First-principles data

According to MACE-MPA-0 (machine-learned potential), Cu₃In₂GaO₆ [C2/m, #12] has a lowest optical phonon at the zone centre (negative if imaginary) of 76.58 cm⁻¹. According to GGA-PBE, MgSiO3 [R3c] (+2.4% biaxial strain in the (0001) plane) has a lowest optical phonon at the zone centre (negative if imaginary) of 251.2 cm⁻¹, a mean electronic relative permittivity of 3.450, a long-wavelength refractive index (mean over directions) of 1.857 and a birefringence (extraordinary less ordinary index) of -0.008. Measurements on unstrained MgSiO3 (Pbca) find an electronic permittivity of 2.66 (along c, 60 K, polarised infrared reflectance). Measurements on unstrained MgSiO3 (enstatite) find a refractive index of 1.65 (approximate average index). Measurements on unstrained MgSiO3 (enstatite, Pbca) find a size of the birefringence of 0.009 (single crystal, at 589 nm, natural mineral, gamma minus alpha). At the GGA-PBE level, rhombohedral Sb [R-3m] (+1.5% uniaxial strain along [11-20]) shows a lowest optical phonon at the zone centre (negative if imaginary) of 94.15 cm⁻¹. At the PBE+D3(BJ) level, 1T-HfSe2 [P-3m1] shows a lowest optical phonon at the zone centre (negative if imaginary) of 97.27 cm⁻¹. According to SevenNet-0 (machine-learned potential), Cu₃TeS₃Cl [R3m, #160] has a lowest optical phonon at the zone centre (negative if imaginary) of 45.64 cm⁻¹. At the GGA-PBEsol level, Al₂InN₃ [I4/mmm, #139] (on the lattice of Sc2InN3) shows a lowest optical phonon at the zone centre (negative if imaginary) of -220.0 cm⁻¹. According to PET-OMat-S (machine-learned potential), Ru₄GeSi [P6̄m2, #187] has a lowest optical phonon at the zone centre (negative if imaginary) of -128.7 cm⁻¹. At the PET-MAD-S 1.6 (machine-learned potential) level, LuYOsZn [F4̄3m, #216] shows a lowest optical phonon at the zone centre (negative if imaginary) of 97.04 cm⁻¹. At the SevenNet-l3i5 (machine-learned potential) level, CsCl-type ScRu (+1.5% uniaxial strain along [110]) shows a lowest optical phonon at the zone centre (negative if imaginary) of 163.2 cm⁻¹. According to GGA-PBE, NaCl-type MgSe (+0.75% uniaxial strain along [110]) has a lowest optical phonon at the zone centre (negative if imaginary) of 166.5 cm⁻¹, a mean electronic relative permittivity of 6.624 and a long-wavelength refractive index (mean over directions) of 2.574. In experiments on unstrained MgSe (rock salt, Fm-3m), the electronic permittivity is 5.9 and the refractive index is 2.44 (at 589 nm). According to r2SCAN meta-GGA, Ge₂SSe₃ [C2, #5] (+1.6% uniaxial strain along [001], other dimensions held) has a lowest optical phonon at the zone centre (negative if imaginary) of 58.47 cm⁻¹, a mean electronic relative permittivity of 6.117 and a long-wavelength refractive index (mean over directions) of 2.473. At the PET-OMat-S (machine-learned potential) level, Cs₂BaTiS₄ [P3̄m1, #164] shows a lowest optical phonon at the zone centre (negative if imaginary) of -79.44 cm⁻¹. At the GGA-PBEsol level, SiGe [P3m1, #156] shows a lowest optical phonon at the zone centre (negative if imaginary) of 69.29 cm⁻¹. At the GGA-PBEsol level, 4H-Ge (-3% biaxial strain in the (10-10) plane) (remark: doubtful: the k-mesh, or the interpolation on it, may be too coarse) shows a lowest optical phonon at the zone centre (negative if imaginary) of 41.09 cm⁻¹. At the EAM (force field) level, Mo₃Co [P4/mmm, #123] shows a lowest optical phonon at the zone centre (negative if imaginary) of 136.6 cm⁻¹. According to GGA-PBEsol, TiInP₂ [P4/mmm, #123] has a lowest optical phonon at the zone centre (negative if imaginary) of -75.90 cm⁻¹.